- PtPd2NiSi4 (space group Pm), +1.5% biaxial strain in the (001) plane: PET-OMat-S (machine-learned potential) atomic volume 15 Å3/atom
- ZrGeTe4 (space group Cmc21), -2.4% uniaxial strain along [001]: PET-MAD-S 1.6+D3(BJ) (machine-learned potential) atomic volume 29 Å3/atom; vs experiment: unstrained ZrGeTe4 (Cmc21): volume = 29.04 Å³/atom (150 K, diffraction)
- Pt: revPBE atomic volume 16 Å3/atom; vs experiment: volume = 15.09 Å³/atom (diffraction)
- ZrSSe (space group P21/m): r²SCAN+D3(BJ) atomic volume 24 Å3/atom
- GeSc2SeTe3 (space group Imm2), at 1.5 GPa: DFT (r2SCAN) atomic volume 27 Å3/atom
- V2O3 (space group Ia-3): DFT (PBEsol) atomic volume 10 Å3/atom; vs experiment: V2O3 (R-3c): volume = 9.86 Å³/atom (diffraction)
- PbGe5 (space group P21): DFT (PBEsol) atomic volume 23 Å3/atom
- TiTa4NbC6 (space group Cm): PET-OMAD-S (machine-learned potential) atomic volume 11 Å3/atom
- PbSnO2 (space group Cmc21), at 4.5 GPa: rVV10 atomic volume 17 Å3/atom
- Cs2RbMn2F9 (space group P63/mmc): PBE+U atomic volume 19 Å3/atom
- paraelectric hexagonal YMnO3 (space group P63/mmc): SevenNet-l3i5 (machine-learned potential) atomic volume 13 Å3/atom; vs experiment: YMnO3 (P63cm): volume = 12.37 Å³/atom (180 K, diffraction)
- Ba4ScSbTa2O12 (space group P4/mmm), -1% uniaxial strain along [110]: SevenNet-0 (machine-learned potential) atomic volume 15 Å3/atom
- trirutile MgTa2O6, +3.6% uniaxial strain along [001]: DFT (PBEsol) atomic volume 12 Å3/atom; vs experiment: unstrained MgTa2O6 (P42/mnm): volume = 11.38 Å³/atom (diffraction)
- TiSi4C5 (space group R3m): PET-MAD-S 1.6 (machine-learned potential) atomic volume 11 Å3/atom
- Cs2Pb2ClBr5 (space group Fmm2): DFT (LDA) atomic volume 36 Å3/atom
- Ba2LaCu3O7 (space group Pmmm), +3% biaxial strain in the (001) plane: PET-MAD-S 1.6 (machine-learned potential) atomic volume 14 Å3/atom
- ScNbO4 (space group P21): SevenNet-l3i5 (machine-learned potential) atomic volume 11 Å3/atom
- ordered Hg0.25Zn0.75Te (space group P3m1): DFT (r2SCAN) atomic volume 30 Å3/atom
- Pb2ZrTiO6 (space group P4/mmm), at 3 GPa: DFT (PBE) atomic volume 13 Å3/atom
- NaFeO2 (space group C2/m), -0.5% biaxial strain in the (100) plane: DFT (PBE) atomic volume 11 Å3/atom; vs experiment: unstrained NaFeO2 (Pna21): volume = 13.60 Å³/atom (diffraction)
- LaScNb2O8 (space group I-4): MACE-MPA-0 (machine-learned potential) atomic volume 13 Å3/atom
- TiRuNi2Si8 (space group Cmmm), at 4 GPa: PET-OMAD-S (machine-learned potential) atomic volume 14 Å3/atom
- HfTa (space group P-3m1): PET-OMat-S (machine-learned potential) atomic volume 20 Å3/atom
- Li4YSbO6 (space group C2): DFT (PBEsol) atomic volume 10 Å3/atom